Calculated properties

With HSE06, we obtain for a V_Sn⁰ center (site 3 of 3) in orthorhombic Sn3Si4Ge7 (space group Imm2) (28-atom host supercell) a calculated gap between filled and empty levels of 0.000 eV.

With HSE06, we obtain for a (110)-oriented surface of tetragonal RuNbO4 (space group I41md) (t_film = 4.8 Å) a net magnetic moment of 0.17 μB/atom.

Calculations on L21 MnPd2In with AM05 yield a net magnetic moment of 1.06 μB/atom.

With vdW-DF3-opt2, we obtain for a C_i⁰ center in trigonal Hf8Ga2C3N3 (space group P-3m1) (48-atom supercell, elemental reference states) (remark: doubtful: it includes the strain energy of another functional's geometry) a formation energy of 1.98 eV.

With r2SCAN, we obtain for Pd substituting for Al in delafossite CuAlO2 (space group R-3m) (1 in 13) a lattice constant a of 2.870 Å, a lattice constant c of 16.96 Å, a mean distance from the doped site to its 6 nearest neighbours of 2.089 Å and a change in volume per atom of 1.857 %.

Calculations on a slab cut parallel to the (010) plane of Ca2PbSnO6 (thickness: approx. 12 Å, indexing: ordered cell, substitution: Se for outermost O) with vdW-DF2 yield an ionization energy of 6.47 eV.

With PBEsol, we obtain for an O_i⁰ center in tetragonal Ba6Bi3O2 (space group I4/mmm) (33-atom supercell, elemental reference states) a formation energy of -2.21 eV.

Calculations on hexagonal Nb2GaN (space group P63/mmc) with HSE06 (remark: doubtful: it includes the strain energy of another functional's geometry) yield a formation energy of -0.77 eV/atom.

Calculations on a (110)-oriented surface of cubic TiFeCoGa (space group F-43m) (t_film = 8.1 Å) with PBEsol yield a density of states within about 0.2 eV of the Fermi level of 0.800 states/eV per atom, a spin polarisation near the Fermi level of -39.48 % and a largest spin moment on one atom of 1.426 μB.

With SOGGA, we obtain for orthorhombic VWCo2Ge2 (space group Pmn21) (remark: doubtful: it includes the strain energy of another functional's geometry) an energy of mixing from VCoGe and WCoGe in the Pnma structure of -5.860 meV/atom.

Calculations on a (110)-oriented surface of tetragonal Ta2AuAl (space group P4mm) (t_film = 10.1 Å) with r2SCAN yield a density of states within about 0.2 eV of the Fermi level of 0.575 states/eV per atom.

Calculations on a (10-10)-oriented surface of trigonal La2PdAl6 (space group P-3m1) (t_film = 21.0 Å) with HISS yield a density of states within about 0.2 eV of the Fermi level of 0.447 states/eV per atom.

With LDA, we obtain for Mo substituting for Ge in L12 Ni3Ge (space group Pm-3m) (1 in 8) a density of states within about 0.4 eV of the Fermi level of 0.622 states/eV per atom.

With r²SCAN+D3(BJ), we obtain for the (100) surface of NaMg2InSe4 (space group I-42m) (9.4 Å film) an ionization energy of 5.66 eV.

With PBEsol, we obtain for Pt substituting for Sc in wolframite-type ScTaO4 (space group P2/c) (1 in 4) a calculated gap between filled and empty levels of 0.000 eV.

With HSE03, we obtain for the (010) surface of In5PAs4 (space group Imm2) (10.7 Å film) an ionization energy of 5.21 eV.

Calculations on a 2D form of orthorhombic CdSn7O8 (space group Pmm2) (2 monolayers) with rVV10 yield a cleavage energy of 0.58 J/m2.

Calculations on tetragonal CrN (space group I4/mmm) with r2SCAN yield a density of states within about 0.4 eV of the Fermi level of 0.174 states/eV per atom and a largest spin moment on one atom of 2.319 μB. When CrN (phase not stated) is measured, the ordered moment is 2.36 μB (for Cr, 4.2 K, low-temperature distorted phase, neutron diffraction).

With r2SCAN, we obtain for a (001)-oriented surface of monoclinic Mo3IrPt2 (space group P2/m) (t_film = 13.3 Å) a mean distance to the nearest neighbour of 2.668 Å, a distance between the film's outermost nuclei of 11.13 Å and a shortest distance between two atoms of 2.642 Å.

With HLE17, we obtain for a Sb_Ti center in cubic TiCr2 (space group Fd-3m) (25% Sb-doped) a density of states within about 0.4 eV of the Fermi level of 0.959 states/eV per atom.

Calculations on an In_Sn center (site 2 of 4) in trigonal TaSn4S6Se4 (space group P3m1) (1/12 substitution) with rVV10 yield a substitution energy of 0.46 eV.

Calculations on orthorhombic Co5NiCu2 (space group Pmm2) with HSE06 yield a density of states within about 0.4 eV of the Fermi level of 0.319 states/eV per atom, a spin polarisation near the Fermi level of -30.67 % and a largest spin moment on one atom of 2.044 μB.

Calculations on rhombohedral BaZrO3 (space group R-3c) with HSEsol yield a calculated smallest direct gap of 4.660 eV. Experiment gives BaZrO3 (cubic perovskite, Pm-3m) a smallest direct gap of 4.89 eV (UV-visible transmittance).

With r2SCAN, we obtain for a S_Te center (site 3 of 4) in monoclinic ordered Hg0.4Zn0.6Se0.2Te0.8 (space group Cm) (1/12 substitution) a calculated gap between filled and empty levels of 0.078 eV.